Calculated properties

r2SCAN+rVV10 predicts that technetium tribromide (TcBr3) (Pmmn) has a volume of 27.3 Å³/atom. In the lab, it shows a volume of 26.39 Å³/atom (149 K, diffraction).
r2SCAN+U predicts that Mn3SiS2F6 (C2) (evaluated at temperature T = 300 K) has a frequency below which heat is carried in 100 nm grains (50%) of 68 cm-1 and a frequency below which heat is carried in 100 nm grains (90%) of 297 cm-1.
r²SCAN predicts that hexagonal La2O2S (P-3m1) (at 600 K) has a lattice thermal conductivity (a) of 5.5 W/(m K), a lattice thermal conductivity (b) of 5.5 W/(m K) and a lattice thermal conductivity (c) of 4.1 W/(m K).
HSE06 with spin–orbit coupling gives holes in Ag2CdSiSe4 (I-42m) a Seebeck coefficient at 300 K (doping 1e+18 per cm³) of 590 μV/K, a Seebeck coefficient at 300 K (doping 1e+19 per cm³) of 393 μV/K, a Seebeck coefficient at 300 K (doping 1e+20 per cm³) of 201 μV/K and a Seebeck coefficient at 300 K (doping 1e+21 per cm³) of 62 μV/K.
r²SCAN predicts that the Ti 2p core level of Ti3SnO8 (Immm) (reference: titanium, in space group 194) has a binding energy from the valence band top of 455.92 eV, a binding energy shift of 2.12 eV, an initial state part of the shift of 0.43 eV and a screening part of the shift of 1.69 eV.
HSE06 predicts that MgZrRhAl (F-43m) has an electronic permittivity of 19.3, a refractive index of 4.40, a birefringence of 0.000, a reflectance below the gap of 0.396 and an electronic polarisability of 13.6 Å³ per formula unit.
r2SCAN with spin–orbit coupling gives electrons in MgHg2Te3 (Cc) (remark: The undoped crystal's own electrons and holes change the coefficient by 10 μV/K or more up to 10¹⁸ per cm³ at 900 K, and the second set's often at heavier doping and lower temperature too. Those values hang on the gap, and on giving electrons and holes the same relaxation time. r2SCAN usually makes a gap too narrow. HSE06 gives these bands a gap of 0.77 eV) a Seebeck coefficient at 300 K (doping 1e+18 per cm³) of -157 μV/K and a Seebeck coefficient at 300 K (doping 1e+19 per cm³) of -52 μV/K.
r2SCAN+rVV10 gives Tl3TaSe4 (I-43m) a formation energy of -0.68 eV/atom.
r²SCAN predicts that Cu3NbTeSe3 (R3m) (remark: signs depend on the cell's orientation) has a Pockels coefficient (r33) of -1.40 pm/V, a Pockels coefficient (r13) of 0.92 pm/V, a Pockels coefficient (r51) of 0.67 pm/V and a Pockels coefficient (r22) of 0.32 pm/V.
r²SCAN gives ZnGeAsP (R3m) (evaluated at temperature T = 300 K) (remark: metallic, and in good metals electrons carry most of the heat; the lattice part leaves out scattering by electrons, so may be too high) a lattice thermal conductivity (a) of 26 W/(m K), a lattice thermal conductivity (b) of 26 W/(m K) and a lattice thermal conductivity (c) of 13 W/(m K).
r2SCAN with spin–orbit coupling gives BaCu2GeS4 (P3121) a undoped conductivity over relaxation time (900 K) of 0.00081 ×10¹⁸ per Ω m s.
r²SCAN gives FeSi-type RuSi (P213) (at 600 K) a cubic forces at classical thermal displacements percent of harmonic of 18, a four phonon percent of heat carrying phonons scattering of 7 and a tunnelling percent of conductivity of 3.
r²SCAN gives Sm3CuSiS7 (P63) (remark: without LO-TO splitting) a highest zone-center phonon frequency of 557 cm-1.
r²SCAN gives Li2AlO(BO3) (P21/c) (evaluated at temperature T = 600 K) a cubic forces at classical thermal displacements percent of harmonic of 21, a four phonon percent of heat carrying phonons scattering of 19 and a tunnelling percent of conductivity of 25.
r2SCAN+U predicts that CaCr2O4 (Pmmn) has a percent change of axes for 1 percent of volume (a) of 0.32, a percent change of axes for 1 percent of volume (b) of 0.38 and a percent change of axes for 1 percent of volume (c) of 0.30.
r²SCAN predicts that SnIrS (P21/c) (evaluated at temperature T = 600 K) has a lattice thermal conductivity (a) of 4.4 W/(m K), a lattice thermal conductivity (b) of 5.3 W/(m K) and a lattice thermal conductivity (c) of 4.8 W/(m K).
r²SCAN predicts that AgBO2 (I-42d) (at 600 K) has a lattice thermal conductivity (a) of 4.4 W/(m K), a lattice thermal conductivity (b) of 4.4 W/(m K) and a lattice thermal conductivity (c) of 4.4 W/(m K).
r2SCAN+U gives MgMnTeO6 (P312) a rms displacement at 298 K (Mg, c) of 0.077 Å, a rms displacement at 298 K (Mg, perpendicular to c) of 0.080 Å, a rms displacement at 298 K (Mn, c) of 0.066 Å, a rms displacement at 298 K (Mn, perpendicular to c) of 0.053 Å, a rms displacement at 298 K (Te, c) of 0.061 Å and a rms displacement at 298 K (Te, perpendicular to c) of 0.051 Å.
HSE06 predicts that BaGaTaO5 (C2/c) has an electronic permittivity of 3.78, a refractive index of 1.94, a birefringence of 0.048, a reflectance below the gap of 0.103 and an electronic polarisability of 13.3 Å³ per formula unit.
r2SCAN+rVV10 and r2SCAN gives Cd3SeS2 (Fdd2) (remark: signs depend on the cell's orientation) a piezoelectric stress coefficient (e15) of -0.30 C/m², a piezoelectric stress coefficient (e24) of 0.30 C/m², a piezoelectric stress coefficient (e31) of -0.29 C/m², a piezoelectric stress coefficient (e32) of 0.30 C/m² and a piezoelectric stress coefficient (e33) of 0.00 C/m².
r²SCAN gives ordered Cu2Cd0.5Zn0.5SnS4 (P-42m) a rms displacement at 298 K (Sn, c) of 0.093 Å, a rms displacement at 298 K (Sn, perpendicular to c) of 0.094 Å, a rms displacement at 298 K (S, c) of 0.098 Å and a rms displacement at 298 K (S, perpendicular to c) of 0.100 Å.
r²SCAN gives gadolinium aluminate perovskite a specific heat at 300 K of 0.401 J/(g K).
r²SCAN predicts that GaSnO(BO3) (Pnma) (at 600 K) has a frequency below which heat is carried (50%) of 54 cm-1 and a frequency below which heat is carried (90%) of 208 cm-1.
r²SCAN gives yttrium calcium oxyborate (Ca4YO(BO3)3) (Cm) a highest phonon frequency of 1369 cm-1, a highest longitudinal phonon frequency at gamma of 1363 cm-1, a mean phonon frequency of 467 cm-1, a Debye temperature of the mean phonon frequency of 895 K, a widest phonon gap of 279 cm-1 and a zero point energy of 86.8 meV/atom.